MgY₂Ag (Fm3̄m) was studied in r²SCAN, where its V/N equals 25.7 Å³ per atom.

AuLi3 (Pm-3m) was studied in HISS, where its V/N equals 16.0 Å³ per atom. Measurements on AuLi3 (Fm-3m) find a volume of 15.64 Å³/atom (diffraction).